GaInSc2N4 (P3m1, no. 156), uniaxial strain ∥ [0001]: -0.8% by PBEsol => E_strain 0.264 meV per atom, uniaxial stress (+ tensile, − compressive) -0.615 GPa
Sn2Pb2In4K3Rb (I4mm, no. 107) by LDA => calculated band-gap energy 0.0 eV
Cu2SrMg (P63/mmc, no. 194) by PBEsol => frequency of the lowest Γ-point optical mode (negative values denote imaginary frequencies) 48.98 cm^-1, phonon-limited in-plane resistivity ρ_ab at 300 K 8.910 micro-ohm cm, ρ_ph(300 K) along c 16.85 micro-ohm cm, electron-phonon coupling strength λ 0.292, electronic mean free path ℓ at 300 K 12.56 nm
BeRbBr2Cl (Cmc21, no. 36) by PBEsol => average ε_∞ 2.773, n_∞ (orientational average) 1.665
KTaO3 (Pm-3m), started as Pm-3m by r2SCAN => frequency of the lowest Γ-point optical mode (negative values denote imaginary frequencies) -26.55 cm^-1
SrAgAs (P4/nmm, no. 129) by SevenNet-l3i5+D3(BJ) (machine-learned potential) => average volume per atom 24 Å^3/atom [expt.: SrAgAs (P63/mmc): volume = 24.55 Å³/atom (diffraction)]
BaCaZn2Pb2 (P-3m1) by HSE06 => calculated band-gap energy 0.0 eV
Pb3STeSe (Cmcm, no. 63) by PET-MAD-S 1.6 (machine-learned potential) => average volume per atom 31 Å^3/atom
Pt5Al3 (Cmmm) by PBEsol => formation enthalpy -0.9 eV per atom [expt.: Pt5Al3 (Pbam): formation enthalpy = -704 kJ/mol, or -0.9121 eV/atom (quoted from the de Boer and Pretorius compilations)]
Ga2SnTe (I-42d) by HSE06 => average volume per atom 30 Å^3/atom
AlGaHf (Imma, no. 74) by HSE06 => calculated band-gap energy 0.0 eV
delafossite CuGaO2 (R-3m) by DD-PBE0 => calculated band-gap energy 2.5 eV [expt.: band gap = 2.55 eV (powder, optical absorption)]
TaNbV2O10 (Amm2) by PET-OMat-S (machine-learned potential) => frequency of the lowest Γ-point optical mode (negative values denote imaginary frequencies) 24.46 cm^-1
Sr2SeTe (R3m, no. 160) by PBEsol => average volume per atom 33 Å^3/atom
2H-tantalum(IV) selenide (P63/mmc, no. 194) by rev-vdW-DF2 => frequency of the lowest Γ-point optical mode (negative values denote imaginary frequencies) 16.82 cm^-1
Mo2TaSiC4 (P3m1, no. 156) by PBEsol => elastic stiffness c33 290.8 GPa, elastic stiffness c44 101.6 GPa, Poisson's ratio (Voigt–Reuss–Hill average) 0.356, polycrystalline longitudinal elastic wave velocity v_l 6.432 km/s, S-wave velocity of the polycrystalline material 3.039 km/s, Debye temperature from elastic constants 443.8 K
NiMnPt2Co4Cu4 (I4/mmm, no. 139) by HSE06 => electronic density of states near the Fermi level (within about 0.4 eV) 0.343 states/eV per atom, spin polarization near the Fermi level -30.99 %, maximum spin magnetic moment on a single atom 4.299 μB
Ga2ZnAuLa (I-4m2, no. 119) by PET-OMat-S (machine-learned potential) (remark: without LO-TO splitting) => highest phonon wavenumber at q = 0 (without LO–TO splitting) 215 cm^-1
monoclinic aluminium niobate (C2/m, no. 12) by B3PW91 => calculated band-gap energy 5.4 eV
Mo3CrZrTi (R3m, no. 160) by r²SCAN+rVV10 => average volume per atom 17 Å^3/atom
PtCoRuW (Pmmm, no. 47), in the unit cell of WRuCoNi by PBEsol => electronic density of states near the Fermi level (within about 0.2 eV) 0.781 states/eV per atom, average band velocity magnitude at E_F 3.304 10⁵ m/s, maximum spin magnetic moment on a single atom 0.000 μB
tetragonal lead titanium oxide, biaxial ε_∥ = +1.5%, (110) plane by r2SCAN => calculated lowest direct bandgap 2.984 eV
Ag2CdGeSe2Te2 (C2), +1% uniaxial strain along [010] by BLYP => average volume per atom 33 Å^3/atom
Au2RhHf (P4/mmm, no. 123) by PET-OMat-S (machine-learned potential) (remark: without LO-TO splitting) => highest phonon wavenumber at q = 0 (without LO–TO splitting) 172 cm^-1